First-principles data

As measured, Bi2Se3 (R-3m) has a band gap of 0.3 eV (rhombohedral, single crystal). Within r2SCAN+rVV10, rhombohedral bismuth selenide is found to have a theoretical minimum direct band gap of 0.389 eV.
Within PET-OMat-S (machine-learned potential), hexagonal TiWPS (P-6m2, hexagonal) is found to have a lowest zone-centre optic mode frequency (negative when imaginary) of 59.77 cm⁻¹.
trigonal ZrMoN2 (P-3m1, trigonal) (under biaxial strain of +1% in the (0001) plane) was studied in PBEsol, where its lattice parameter a equals 2.963 angstrom, its c lattice constant equals 5.765 angstrom, its mass density equals 8.154 g/cc, its average nearest-neighbor distance equals 2.214 angstrom, its shortest N–neighbor distance in the first coordination shell equals 2.190 angstrom and its longest center-to-vertex distance in the N coordination polyhedron equals 2.285 angstrom.
Within PBEsol, tetragonal MnFeAl2 (P4/mmm, tetragonal) (uniaxial [100] strain of -1.5%) is found to have a cell volume per atom of 12.1 Å³ per atom.
tetragonal Cr3MnGaSn (P4mm, tetragonal) was studied in PBE, where its electronic DOS in a window of about ±0.2 eV centered on the Fermi energy equals 0.891 states/eV per atom.
Within vdW-DF-C09, tetragonal Cu2PdH2 (I4/mmm, tetragonal) is found to have a cell volume per atom of 8.6 Å³ per atom.
orthorhombic Ti2CoNiGe2 (Pmn21, orthorhombic) (under biaxial strain of -1.2% in the (001) plane) was studied in r2SCAN, where its electronic DOS in a window of about ±0.4 eV centered on the Fermi energy equals 0.673 states/eV per atom.
When MnTe (P63/mmc) is measured, the volume is 25.20 Å³/atom (diffraction). Within SevenNet-l3i5 (machine-learned potential), MnTe (Fm-3m) (remark: not the ground state) is found to have a cell volume per atom of 23.8 Å³ per atom.
Within LDA, Mo2SSe3 (P3m1) is found to have a theoretical minimum direct band gap of 1.261 eV.
Ta2TiC3 (C2/m) (-4.5% uniaxial strain along [100]) was studied in PBEsol, where its electronic DOS in a window of about ±0.4 eV centered on the Fermi energy equals 0.291 states/eV per atom, its energy relative to the unstrained structure equals 47.27 meV atom⁻¹ and its uniaxial stress σ (positive in tension) equals -33.53 GPa.
Within PBEsol, CaPbZr2O6 (Pmm2) is found to have a lattice parameter a of 4.060 angstrom, a unit cell dimension b of 8.157 angstrom, a c lattice constant of 4.289 angstrom, a mass density of 6.146 g/cc and an average nearest-neighbor distance of 2.106 angstrom.
monoclinic Mg5ZnSe6 (C2/m, monoclinic) was studied in AM05 (remark: doubtful: it includes the strain energy of another functional's geometry), where its heat of formation equals -1.06 eV/atom.
Within PBE, hexagonal zirconium nitride (P63/mmc, hexagonal) (uniaxial [1-100] strain of -2%) (remark: doubtful) is found to have a Fermi velocity averaged over the Fermi surface of 4.619 10⁵ m/s.
Within PBEsol, rhombohedral ScNaF4 (R-3m, rhombohedral) (uniaxial [0001] strain of +0.8%) is found to have an energy relative to the unstrained structure of 0.069 meV atom⁻¹ and a uniaxial stress σ (positive in tension) of 0.464 GPa.
monoclinic ordered Hf0.5Zr0.5O2 (Pc, monoclinic) was studied in PBE, where its heat of formation equals -3.51 eV/atom.
Within LDA, monoclinic GeTiO4 (P21, monoclinic) (in the GeSiO4 lattice) (remark: doubtful) is found to have a theoretical band-gap energy of 3.99 eV.
Within MACE-MPA-0+D3(BJ) (machine-learned potential), monoclinic HfSi2O6 (C2, monoclinic) is found to have a heat of formation of -3.14 eV/atom.
Within PBE, Mg2VAu5B2 (P4/mbm) is found to have a theoretical k-mesh bandgap (can be wider than the actual bandgap, values under 0.1 eV given as 0) of 0.00 eV.
cotunnite hafnium oxide (Pnma, orthorhombic) (under biaxial strain of -2.25% in the (100) plane) was studied in PBE, where its energy relative to the unstrained structure equals 13.17 meV atom⁻¹ and its direction-averaged in-plane stress σip (positive for tension) equals -9.860 GPa.
orthorhombic Ge3Si11 (Imm2, orthorhombic) (uniaxial [100] strain of -1.5%) was studied in r2SCAN, where its theoretical band-gap energy equals 0.57 eV.
Within LDA, trigonal PbCdTe2 (P3m1, trigonal) is found to have a heat of formation of -0.19 eV/atom.
As measured, unstrained AgNbO3 (Pbcm) has a band gap of 2.8 eV (polycrystal, UV-vis absorption). Within r2SCAN, cubic perovskite silver niobate (in the NaNbO3 lattice) is found to have a theoretical minimum direct band gap of 1.951 eV.
Within PBE, cubic LiPd (Pm-3m, cubic) (in the MgPd lattice) is found to have a bulk elastic modulus of 25 GPa.
Within SevenNet-l3i5 (machine-learned potential), monoclinic Tl6ClBr5 (C2/m, monoclinic) is found to have a cell volume per atom of 32.8 Å³ per atom.
Within EAM (force field), orthorhombic Fe2PtNi (Pmm2, orthorhombic) (remark: without LO-TO splitting) is found to have a highest Γ-point phonon frequency of 274 cm⁻¹.
trigonal MgCd2ZnO4 (P3m1, trigonal) was studied in MACE-MPA-0+D3(BJ) (machine-learned potential), where its bulk elastic modulus equals 102 GPa.
Within PET-OMAD-S (machine-learned potential), Zr3Hf3N8 (Imm2) is found to have a Voigt–Reuss–Hill shear modulus of 117.2 GPa, an isotropic Young's modulus in the Voigt–Reuss–Hill (VRH) scheme of 296.8 GPa, a Poisson's ratio (Hill) of 0.266, a speed of sound (longitudinal, polycrystalline) of 6.649 km s⁻¹, an aggregate shear-wave velocity VS of 3.752 km s⁻¹ and a ΘD (elastic) of 526.8 K.
As measured, ZnTe (cubic, F-43m) has a static permittivity of 10.4 (300 K). wurtzite zinc telluride (P63mc, hexagonal) was studied in PBEsol (remark: doubtful), where its low-frequency dielectric constant equals 11.0.
rhombohedral ScGaAl2O6 (R3, rhombohedral) (under biaxial strain of +3% in the (0001) plane) was studied in HSEsol, where its theoretical band-gap energy equals 5.17 eV.
Ba3FeN3 (P63/m) (-4.5% biaxial strain in the (0001) plane) was studied in PBEsol, where its total magnetic moment per atom equals 0.00 Bohr magnetons per atom.
tetragonal WRh (P4/mmm, tetragonal) was studied in r2SCAN, where its lowest zone-centre optic mode frequency (negative when imaginary) equals 136.6 cm⁻¹.
Within GLLB-SC, rhombohedral TiRuO3 (R3c, rhombohedral) is found to have an orientationally averaged effective hole mass (harmonic average) of 1.363 mₑ.